## KBi (space group Cmcm)
r2SCAN+rVV10 results
enthalpy of formation: -0.5 eV atom⁻¹

## Sr2PtBr2 (space group R-3m)
rev-vdW-DF2 results
enthalpy of formation: -1.5 eV atom⁻¹

## HgNiBr4 (space group R-3m)
r2SCAN+rVV10 results
enthalpy of formation: -0.6 eV atom⁻¹

## MoP3 (space group P21/m)
r2SCAN results
enthalpy of formation: -0.3 eV atom⁻¹

## yttrium(III) chloride (space group P63/mmc)
HSE06+D3 results
enthalpy of formation: -2.5 eV atom⁻¹
measured: YCl3 (C2/m): formation enthalpy = -1006 kJ/mol (298 K, solution calorimetry in 4 N HX)

## orthorhombic antiperovskite Sr3SiO
r2SCAN+rVV10 results
enthalpy of formation: -1.5 eV atom⁻¹

## TlAcTe2 (space group P63/mmc)
r2SCAN+rVV10 results
enthalpy of formation: -1.3 eV atom⁻¹

## NaMgSb (space group F-43m)
r2SCAN results
enthalpy of formation: -0.5 eV atom⁻¹

## CaZn2Ga2 (space group I4/mmm)
r2SCAN results
enthalpy of formation: -0.4 eV atom⁻¹

## Sr3Cu2(CN2)N2 (space group C2)
r2SCAN results
enthalpy of formation: -0.7 eV atom⁻¹

## Cs2SrHgBr6 (space group I4/m)
r2SCAN+rVV10 results
enthalpy of formation: -1.7 eV atom⁻¹

## Zn2P2Se6 (space group R-3)
r2SCAN+rVV10 results
enthalpy of formation: -0.4 eV atom⁻¹

## potassium fluoborate (space group I41/amd)
r2SCAN+rVV10 results
enthalpy of formation: -3.2 eV atom⁻¹
measured: KBF4 (Pnma): formation enthalpy = -1882 kJ/mol (298 K)

## NbS2BrCl (space group P-1)
r2SCAN+rVV10 results
enthalpy of formation: -1.1 eV atom⁻¹

## RbMoO3 (space group Pm-3m)
r2SCAN results
enthalpy of formation: -2.1 eV atom⁻¹

## PtGaO2 (space group R-3m)
r2SCAN+rVV10 results
enthalpy of formation: -1.4 eV atom⁻¹